First-principles data

HSE06 run on sodium lithium indium phosphide (Na2LiInP2) (Ibam) (remark: without LO-TO splitting) finished: highest optical phonon frequency at Γ = 399 cm^-1
r2SCAN+rVV10 run on K4GeSe4 (Pnma) (remark: without LO-TO splitting) finished: highest optical phonon frequency at Γ = 295 cm^-1
r2SCAN run on CuBC4N4 (copper(I) tetracyanoborate) (P-43m) (remark: without LO-TO splitting) finished: highest optical phonon frequency at Γ = 2315 cm^-1
r2SCAN+rVV10 run on AgInSnSe4 (I-4) (remark: without LO-TO splitting) finished: highest optical phonon frequency at Γ = 239 cm^-1
r2SCANh run on Ba2YNbO6 (Fm-3m) (remark: without LO-TO splitting) finished: highest optical phonon frequency at Γ = 821 cm^-1 [experimental value: highest zone-centre phonon 806 cm⁻¹ (powder, Raman)]
HSE06 run on normal spinel magnesium aluminate (remark: without LO-TO splitting) finished: highest optical phonon frequency at Γ = 774 cm^-1 [experimental value: highest zone-centre phonon 768 cm⁻¹ (cubic spinel, single crystal, confocal Raman)]
r2SCAN+U run on Fe2O2(TeO3) (P2_1/c) (remark: without LO-TO splitting) finished: highest optical phonon frequency at Γ = 773 cm^-1
r2SCAN run on CrP2O7 (P21) (remark: without LO-TO splitting) finished: highest optical phonon frequency at Γ = 1219 cm^-1
HSEsol run on Zn2TeS (Cm) (remark: without LO-TO splitting) finished: highest optical phonon frequency at Γ = 314 cm^-1
HSE06 run on potassium samarium palladium oxide (KSmPdO3) (C2/m) (remark: without LO-TO splitting) finished: highest optical phonon frequency at Γ = 680 cm^-1
HSE06 run on Sr2SiS4 (P21/m) (remark: without LO-TO splitting) finished: highest optical phonon frequency at Γ = 554 cm^-1
r2SCAN+U run on yttrium vanadium oxide (YVO3) (Pnma) (remark: without LO-TO splitting) finished: highest optical phonon frequency at Γ = 663 cm^-1